First-principles data

| Formula | Symmetry | Functional | Result | experiment |
|---|---|---|---|---|
| CsInO2 | I-42d, no. 122 | HSE06 hybrid DFT | computed minimum vertical gap between the valence and conduction bands 3.37 eV | - |
| KBiP2Se6 | P21, no. 4 | at 0 K, r²SCAN+rVV10 | maximum rij^S 27.13 pm/V; n³r^S in the optimum orientation 627.6 pm/V; maximum clamped n³r/ε (ε along the applied field) 22.33 pm/V | - |
| TiCuP | P4/nmm | r2SCAN meta-GGA | magnetic moment per atom 0.0 Bohr magnetons per atom | - |
| La2Cu | C2/m | PBEsol with the coupling to phonons | linear specific heat coefficient 14.58 mJ/(mol K²) | - |
| Li2Mg2In | R-3m, no. 166 | DFT (PBE) | enthalpy of formation -0.2 eV atom⁻¹ | - |
| KUO3F | I4mm | r²SCAN+rVV10 | magnetic moment per atom 0.0 Bohr magnetons per atom | - |
| lead metastannate | R3c, no. 161 | HSE06 hybrid DFT | computed bandgap energy 2.8 eV | PbSnO3 (Fd-3m): band gap = 2.8 eV (powder, UV-vis diffuse reflectance) |
| Ca5Sb3H | I4/mcm, no. 140 | the Wannier-Mott model (on r²SCAN's masses and permittivity) | Wannier exciton Bohr radius aX 15.2 Å; exciton binding energy Eb (Wannier–Mott model) 0.049 eV | - |
| PtCu | P63/mmc, no. 194 | DFT (PBEsol) | phonon contribution to the resistivity at T = 300 K along the best-conducting axis 3.23 μΩ·cm; ratio of the resistivity along the least conductive direction to that along the most conductive 2.06; electron-phonon resistivity at 77 K in the Ziman approximation 0.65 μΩ·cm; relative temperature coefficient of the electron-phonon resistivity, d(ln ρ)/dT, at 300 K 0.36 % per K; electron momentum relaxation time at 300 K (Drude model) 27.2 fs; PBEsol plasma energy 6.79 eV | - |
| Ru2RhB4 | R-3m, no. 166 | r2SCAN meta-GGA | magnetic moment per atom 0.0 Bohr magnetons per atom | - |
| BeThN2 | I-42d | HSE06 hybrid DFT | computed minimum vertical gap between the valence and conduction bands 2.44 eV | - |
| CsHgSb | P63/mmc, no. 194 | HSE06 with spin-orbit coupling | HSE06 band gap including spin–orbit coupling 0.38 eV | - |